Computed values

Crystal	Space group	experimental value	Functional	Atomic volume [A^3/atom]
lithium metathiogermanate	C2/m	-	r²SCAN	16.5
As2Ga4PSb	I-42m	-	HSE06	23.6
palladium selenite	P21/m	volume 15.14 Å³/atom (193 K, diffraction)	HSE06+D3	14.8
CaPdSb	F-43m	-	r²SCAN	24.2
Mo2CoB2	P4/mbm	-	r²SCAN	10.3
CaGa2N2	R-3m	-	HSE06	13.2
Nb3O8Rb	Cmcm	-	r2SCAN+rVV10	15.4
AgAuBr2	Pccm	-	HSE06+D3	25.9
AuC58K7	P2/m	-	r²SCAN	13.1
Cu2MnP2	P-4m2	-	r²SCAN	16.1
CaZn2N2	P-3m1	-	r²SCAN	12.2
CuH2Rh	R-3m	-	r²SCAN	7.8
RhSc2Zn3	R-3m	-	r²SCAN	16.2
Al2SiW9	P42/mmc	-	r²SCAN	15.2
AuPtTh	P-6m2	-	PBE	22.5
Ba8CaO18Te3	P21/c	-	r²SCAN	15.9
LuI2Br	C2	-	r2SCAN+rVV10	38.6
HfMoSi	Pnma	-	r²SCAN	16.4
MoReTe2	Pm	-	r2SCAN+rVV10	26.8
B2NaO6Ta	R-3c	-	r²SCAN	11.2
C2LaRh	Amm2	-	r2SCAN+rVV10	14.9
L-antimony(III) oxyfluoride	-	volume 16.62 Å³/atom (diffraction)	r2SCAN+D4	16.1
BiIMnSe2	C2/m	-	r2SCAN+rVV10	27.4
RhV	Cmmm	RhV (P4/mmm): volume 13.58 Å³/atom (diffraction)	r²SCAN	13.4
InKP2S6	R3	-	r2SCAN+rVV10	27.2
Mg2N4WZn	Pmn21	-	r²SCAN	12.6
Li2PbSn2	P4/mmm	-	r²SCAN	22.9
Tl3(CO3)F	P63/m	Tl3(CO3)F (P21/m): volume 18.27 Å³/atom (diffraction)	r²SCAN	18.4
Br2NbSe2	P-1	volume 26.08 Å³/atom (293 K, diffraction)	r2SCAN+rVV10	26.1
BNbS	P-3m1	-	r2SCAN+rVV10	14.1
Hf2La3N6	I4/mmm	-	PBEsol	15.6
scandium monocarbide	C2/m	-	r²SCAN	13.1